Simulation summary

Crystal	Space group	System	Functional	Remark	Result	measured
Mg3ZnO4	Imm2	+2% uniaxial strain along [100], other dimensions held	DFT (PBE)	without LO-TO splitting	highest optical phonon frequency at Γ 527 1/cm	-
PbFeRu2	Fm-3m, No. 225	-	AM05	-	mean carrier speed at the Fermi energy 3.555 10⁵ m/s; arithmetic mean of the Voigt and Reuss shear moduli 78.11 GPa; Hill-averaged Young's modulus 208.3 GPa; C11 288.8 GPa; C12 168.0 GPa; C44 92.80 GPa	-
ordered Cd0.5Zn0.5Se	P-4m2, No. 115	-	Stillinger-Weber (force field)	without LO-TO splitting	highest optical phonon frequency at Γ 315 1/cm	-
rhombohedral lanthanum aluminate	-	+3% biaxial strain parallel to (0001)	DFT (LDA)	-	cell volume per atom 11 Å3/atom	unstrained LaAlO3 (R-3c): volume 11.05 Å³/atom (diffraction)
V2LaCs2O7	P-1, No. 2	-	PBE+U	-	lattice parameter a 5.606 Å; cell parameter along the b axis 5.636 Å; c-axis lattice parameter 12.47 Å	-
ScAgTe2	P-4m2, No. 115	pressure: 1 GPa	DFT (PBE)	-	lattice parameter a 4.601 Å; c-axis lattice parameter 6.365 Å; crystallographic density D_x 5.028 g/cm³; average nearest-neighbour interatomic distance 2.796 Å; closest interatomic contact involving silver 2.800 Å	-
Re4Y2SiGeC2	Amm2, No. 38	-	DFT (PBEsol)	-	cell volume per atom 16 Å3/atom	-
GeSi2N4	Pm, No. 6	+1.5% strain applied along the [100] axis	HSE06@PBE	-	theoretical E_gap 4.9 eV	-
HfWO4	Cmmm, No. 65	-	RPBE	-	near-Fermi-level density of states (DOS, window half-width ≈ 0.2 eV) 0.749 states/eV per atom	-
ThCr2Si2-type Ru2BaAs2	I4/mmm, No. 139	-1.5% biaxial strain parallel to (001)	DFT (PBE)	-	cell volume per atom 21 Å3/atom	-
InSc2YN4	I-4m2, No. 119	-	MACE-MPA-0 (machine-learned potential)	-	bulk modulus B 182 GPa	-
GaBN2	P-62m, No. 189	pressure: 0.5 GPa	r²SCAN+rVV10	-	theoretical direct band gap 2.788 eV	-
Pd8CoFe3	P2/m, No. 10	-	EAM (force field)	-	arithmetic mean of the Voigt and Reuss shear moduli 59.19 GPa; Hill-averaged Young's modulus 161.3 GPa	-
PrLuAgZn	P4mm	-	SevenNet-l3i5 (machine-learned potential)	without LO-TO splitting	highest optical phonon frequency at Γ 122 1/cm	-
ordered Ge0.75Sn0.25	R3m, No. 160	-	GFN1-xTB (tight binding)	-	cell volume per atom 26 Å3/atom	-
C7Si5	P3m1, No. 156	-	PET-OMat-S (machine-learned potential)	-	E_f 0.4 eV/atom	-
Mo2WTiSe6Te2	Cm, No. 8	-	optB88-vdW	-	near-Fermi-level density of states (DOS, window half-width ≈ 0.4 eV) 0.354 states/eV per atom	-
alpha-sodium aluminate	R-3m, No. 166	-0.5% strain applied along the [1-100] axis	revPBE	-	electron band mass 0.39 mₑ	-
HgCd2Se3	P3m1, No. 156	-	Stillinger-Weber (force field)	-	arithmetic mean of the Voigt and Reuss shear moduli 26.62 GPa; Hill-averaged Young's modulus 68.39 GPa; C11 91.36 GPa; C12 35.10 GPa; C13 32.22 GPa; C33 94.28 GPa	-
ordered Ga0.5Al0.5N	Cm, No. 8	-	DFT (PBE)	-	theoretical direct band gap 2.758 eV	-
Sn2S2SeTe	P3m1	-	DFT (LDA)	doubtful: it includes the strain energy of another functional's geometry	E_f -0.1 eV/atom	-
Ti5CoAl10	P4mm	-	DFT (PBEsol)	-	near-Fermi-level density of states (DOS, window half-width ≈ 0.4 eV) 0.558 states/eV per atom	-
IrTbSi2	Immm, No. 71	-	PET-OMat-S (machine-learned potential)	without LO-TO splitting	highest optical phonon frequency at Γ 417 1/cm	-
AlGa2N3	I-4m2, No. 119	-	SevenNet-l3i5 (machine-learned potential)	-	cell volume per atom 11 Å3/atom	-
chromium monosilicide	P213, No. 198	-	MS2	-	near-Fermi-level density of states (DOS, window half-width ≈ 0.2 eV) 0.911 states/eV per atom	-
PtSi	Pm-3m	on the lattice of CoSi	WC	-	theoretical E_gap 0.0 eV	unstrained PtSi (phase not stated): band gap 0 eV (metallic, no gap)
VTiGe2	Pmmm, No. 47	pressure: 4.5 GPa	DFT (PBEsol)	-	lattice parameter a 3.469 Å; cell parameter along the b axis 3.727 Å; c-axis lattice parameter 4.433 Å; crystallographic density D_x 7.072 g/cm³; average nearest-neighbour interatomic distance 2.546 Å; shortest Ge–X distance (X in the first shell) 2.546 Å	-
Al2Cu5Pt	R-3m, No. 166	-	PET-OMat-S (machine-learned potential)	-	E_f -0.3 eV/atom	-
Sn2Cu3Ni3	R-3m, No. 166	-	DFT (PBE)	-	cell volume per atom 14 Å3/atom	-
molybdenum phosphide	P-6m2, No. 187	-	DFT (PBE)	-	near-Fermi-level density of states (DOS, window half-width ≈ 0.2 eV) 0.405 states/eV per atom; mean carrier speed at the Fermi energy 6.009 10⁵ m/s; direction-averaged ω_p 5.393 eV; ab-plane unscreened plasma frequency 5.093 eV; c-axis Drude plasma frequency 5.948 eV; direction-averaged ρλ 11.23 10⁻¹⁶ Ω m²	-
WTaSe4	P-6m2, No. 187	+4.5% biaxial strain parallel to (0001)	r²SCAN+rVV10	-	near-Fermi-level density of states (DOS, window half-width ≈ 0.2 eV) 0.436 states/eV per atom	-
scheelite-type KO4I	-	-	DFT (r2SCAN)	doubtful: it includes the strain energy of another functional's geometry	E_f -0.8 eV/atom	formation enthalpy -461 kJ/mol (298 K)